Calculated properties

tetragonal Sc$_{5}$RhAg$_{4}$ (P4/mmm, tetragonal) / PET-OMAD-S (machine-learned potential) / volume: 18.6 Å³/atom
rhombohedral Fr$_{4}$HgP$_{2}$ (R-3m, rhombohedral) / GGA-PBEsol / volume: 44.7 Å³/atom
C13H11Br2N2Sb (Cm), +1% biaxial strain in the (001) plane / r²SCAN / volume: 13.2 Å³/atom [experiment: unstrained C13H11Br2N2Sb (Cm): volume 12.23 Å³/atom (120 K, diffraction)]
Co6Sn5Al (Cmmm), +3.6% biaxial strain in the (010) plane / r²SCAN / volume: 15.1 Å³/atom
orthorhombic Ta$_{5}$CoRu$_{5}$Pt (Imm2, orthorhombic) / GGA-PBEsol / volume: 15.0 Å³/atom
trigonal ordered Si$_{1.5}$Sn$_{0.5}$C (P3m1, trigonal), (0001) in-plane biaxial strain of -0.75% / MACE-MPA-0 (machine-learned potential) / volume: 15.5 Å³/atom
tetragonal CrRu$_{2}$Ni$_{9}$ (P4/mmm, tetragonal) / r²SCAN / volume: 11.5 Å³/atom
monoclinic MnV$_{2}$O$_{2}$F$_{8}$ (C2/m, monoclinic), P = 1 GPa / rev-vdW-DF2 / volume: 13.9 Å³/atom
orthorhombic TiNi$_{5}$ (Cmmm, orthorhombic), (001) in-plane biaxial strain of +1.5% / SevenNet-l3i5 (machine-learned potential) / volume: 11.5 Å³/atom
C9H3Cl2NO2S (C2/c) / r2SCAN+D3(BJ) / volume: 12.9 Å³/atom [experiment: volume 13.11 Å³/atom (120 K, diffraction)]
monoclinic Fe$_{2}$MoTe$_{6}$ (C2/m, monoclinic) / rVV10 / volume: 24.7 Å³/atom
hexagonal TiNiGe (P-62m, hexagonal) / PET-OMat-S (machine-learned potential) / volume: 14.0 Å³/atom
tetragonal Ba$_{4}$Hf$_{3}$O$_{10}$ (I4/mmm, tetragonal), uniaxial strain ε = -2% along [001] / r²SCAN / volume: 15.2 Å³/atom
monoclinic Sc$_{5}$GaN$_{6}$ (C2/m, monoclinic), (001) in-plane biaxial strain of +2% / PET-MAD-S 1.6 (machine-learned potential) / volume: 11.4 Å³/atom
monoclinic C$_{3}$BrN (P2$_{1}$/m, monoclinic), P = 4 GPa / rev-vdW-DF2 / volume: 14.9 Å³/atom
monoclinic CoPtNi$_{6}$Si$_{8}$ (Pm, monoclinic) / GFN1-xTB (tight binding) (remark: doubtful: it relaxed to a cell whose proportions differ from the given one's by over 8%) / volume: 13.9 Å³/atom